GGA-PBE run on CoPtNi2Si4 (P21/m, No. 11) finished: electronic DOS in a window of about ±0.4 eV centered on the Fermi energy = 0.307 states/eV per atom
GGA-PBEsol run on Zr2Te3Se, sheet (remark: doubtful) finished: electron work function = 4.93 eV
GGA-PBEsol run on MgZnO2 (P-4m2, No. 115), Mg_Zn^{×}, 32-atom host supercell finished: mean outward relaxation of the nearest neighbours around the defect = -0.011 Å, greatest distance moved by any host atom = 0.020 Å
GGA-PBEsol run on YTeF (R-3m, No. 166), (11-20) surface plane, t_film = 8.2 Å finished: valence band maximum below the vacuum level = 4.66 eV
DFT-LDA run on sinoite (Si2N2O), (110) surface plane, t_film = 4.7 Å finished: conduction band minimum below the vacuum level = 3.68 eV
GGA-PBE run on FeSb2, (001) film, around 8 angstroms thick, outermost iron swapped out for cobalt finished: mean NN distance = 2.497 Å, height difference Δz between the highest and lowest atoms = 6.488 Å, substituent–host nearest-neighbor distance in the film = 2.444 Å
DFT-LDA run on Bi3SbTe6 (Pm, No. 6), sheet, 1-layer slab finished: valence band maximum below the vacuum level = 5.45 eV
GGA-PBEsol run on HfGeZrTiO8 (P2, No. 3) (remark: doubtful) finished: CBM effective mass = 1.04 m_0
GGA-PBE run on InAlPAs (P3m1, No. 156) finished: C44 = 27.61 GPa, Poisson's ratio (Hill) = 0.274, longitudinal wave velocity of the polycrystalline aggregate = 5.088 km s⁻¹, S-wave velocity of the polycrystalline material = 2.841 km s⁻¹, Debye temperature from elastic constants = 322.6 K
RPBE run on B2 NiAl (Pm-3m), (110) surface, 10.1 Å film finished: electronic DOS in a window of about ±0.2 eV centered on the Fermi energy = 0.509 states/eV per atom
MACE-MPA-0+D3(BJ) (machine-learned potential) run on La4Pt4Bi3Sb (P-43m, No. 215) finished: S-wave velocity of the polycrystalline material = 1.761 km s⁻¹, Debye temperature from elastic constants = 197.3 K
GGA-PBEsol run on V2AlC MAX phase (P63/mmc) finished: cell volume per atom = 11.7 Å3/atom
PBE0@PBE run on LaNbO4 (I41/a, No. 88), (001) surface plane, t_film = 8.8 Å finished: calculated electronic band gap = 6.67 eV [experiment: bulk LaNbO4 (monoclinic fergusonite, C2/c): band gap = 4.35 eV (powder, UV-vis diffuse reflectance)]
GGA-PBEsol run on ScZnInO4 (R3m, No. 160), Va_O^{×} (next to 1 Sc and 3 Zn), supercell size: 28 atoms, reference: pure elements finished: E_form = 4.64 eV
PBE+D3(BJ) run on InSb3Se3Te3 (Cm, No. 8), sheet, 2L finished: calculated direct band gap = 0.483 eV
PBE+D3(BJ) run on PdS2 (Pbca), Au substituting for Pd, 1 in 8 finished: ΔE_sub = 1.25 eV
MACE-MPA-0 (machine-learned potential) run on NbC (I4/mmm, No. 139), Va_Nb^{×}, (001) biaxial strain ε = -0.8%, 32-atom cell, Nb-rich limit finished: E_form = 4.36 eV
DFT-LDA run on MgPb (R-3m) finished: density of states at the Fermi energy = 0.300 states/eV per atom, average Fermi velocity = 12.44 10⁵ m/s
GGA-PBE run on Pb3S2Se (P-3m1, No. 164) finished: lowest q = 0 optical phonon frequency ν_opt (minus sign if imaginary) = 28.76 1/cm
WC run on TiH2, (101) film, around 8 angstroms thick, outermost hydrogen swapped out for fluorine finished: electron work function = 4.30 eV
GGA-PBE run on SnGe (F-43m, No. 216), (110) surface plane, film thickness: 8.8 Å, termination: H finished: valence band maximum below the vacuum level = 4.54 eV
WC run on zinc blende SiGe, Va_Ge^{×}, 32-atom host supercell (remark: doubtful: the moment doesn't fit the electron count, so bands are partly filled on this k-mesh) finished: calculated energy separation between the highest filled and lowest empty states = 0.000 eV
HSEsol run on Ge, (001) surface plane, film thickness: 7.2 Å, termination: H finished: calculated direct band gap = 2.131 eV
GGA-PBEsol run on RbInS2 (I4/mcm, No. 140), In_i^{×}, supercell size: 32 atoms, reference: pure elements finished: E_form = 3.53 eV